Simulation summary

## Tl2AgRhH6 (P-3m1)
evGW0@r2SCAN results
calculated smallest direct gap: 2.889 eV

## Sc2SSeH2 (P-3m1, No. 164)
DFT-PBEsol results
calculated smallest direct gap: 0.886 eV

## LiHfNO (P-6m2, No. 187)
TASK results
calculated smallest direct gap: 2.938 eV

## Ba2WO5 (Pnma, No. 62), uniaxially strained by +3.6% along [100], zero transverse strain
hybrid DFT (HSE06) results
calculated smallest direct gap: 4.345 eV
experimental value: unstrained Ba2WO5 (Pnma): band gap = 3.9 eV (powder, UV-vis diffuse reflectance)

## BeHg4Se5 (I-4, No. 82)
hybrid DFT (HSE06) results
calculated smallest direct gap: 0.584 eV

## MgHg3Se4 (P-43m, No. 215)
GW (G0W0@r2SCAN) results
calculated smallest direct gap: 0.628 eV

## SrLa2TiO6 (R-3)
hybrid DFT (HSE06) results
calculated smallest direct gap: 4.956 eV

## InAlPAs (Pmm2, No. 25), under biaxial strain of -3.6% in the (010) plane, other dimensions fixed
r2SCANh results
calculated smallest direct gap: 2.001 eV

## BaTiO3 (Amm2), +2.25% shear strain between [001] and [010]
hybrid DFT (HSE06) results
calculated smallest direct gap: 4.131 eV
experimental value: unstrained BaTiO3 (tetragonal, P4mm): smallest direct gap = 3.05 eV (single crystal, 298 K, from k^2 extrapolation, optical absorption edge)

## Cs4H4TeSSe2 (Cm, No. 8)
r2SCAN+D3(BJ)-ATM+SOC results
calculated smallest direct gap: 2.991 eV

## GaAlPSb (P-4m2)
PBE0-1/3 results
calculated smallest direct gap: 2.106 eV

## Bi4O7 (P-1, No. 2), under biaxial strain of +3% in the (100) plane, other dimensions fixed
DFT (r2SCAN) results
calculated smallest direct gap: 1.748 eV
experimental value: unstrained Bi4O7 (P-1): band gap = 1.89 eV (optical gap quoted from earlier work)

## BaAu2HfSe3S (P1, No. 1), in the BaAg2HfSe3S lattice
hybrid DFT (HSE06) results
calculated smallest direct gap: 1.638 eV

## Cd3HgS4 (R3m, No. 160)
hybrid DFT (HSE06) results
calculated smallest direct gap: 1.458 eV

## Ca2VAsO7 (Cm, No. 8), under uniaxial strain of -0.5% in the [100] direction
hybrid DFT (HSE06) results
calculated smallest direct gap: 5.380 eV

## 2H-tin disulfide (P-3m1, No. 164), strained +2.25% in shear between [1-100] and [0001]
HSE06+D3(BJ) results
calculated smallest direct gap: 2.845 eV
elastic strain energy: 0.444 meV/atom
shearing stress: 0.293 GPa
experimental value: unstrained SnS2 (CdI2 type (C6), P-3m1): smallest direct gap = 2.88 eV (direct transition, optical absorption)

## InGaN2 (R3m, No. 160), at 4 GPa
hybrid DFT (HSE06) results
calculated smallest direct gap: 1.356 eV
experimental value: In0.5Ga0.5N (alloy, wurtzite, P63mc): band gap = 1.75 eV (film, 295 K, optical absorption)

## Cs2CaGeCl6 (Fm-3m, No. 225)
hybrid DFT (HSE06) results
calculated smallest direct gap: 4.751 eV

## Ga2AlB2N5 (R3m, No. 160)
hybrid DFT (HSE06) results
calculated smallest direct gap: 4.358 eV
hole effective mass (harmonic mean over directions): 0.715 m0

## Zr2N2O (I4/mmm)
DFT-PBEsol results
calculated smallest direct gap: 1.876 eV

## Sr3Ti2SnO9 (P-3m1, No. 164), under uniaxial strain of -1.2% in the [11-20] direction
r2SCAN+rVV10 results
calculated smallest direct gap: 3.129 eV

## Al3BN3P (P3m1, No. 156)
TM results
calculated smallest direct gap: 1.571 eV

## KGaSn (P63/mmc, No. 194)
hybrid DFT (HSE06) results
calculated smallest direct gap: 0.507 eV
hole effective mass (harmonic mean over directions): 0.064 m0

## CuSiAsS (R3m, No. 160)
HISS results
calculated smallest direct gap: 1.711 eV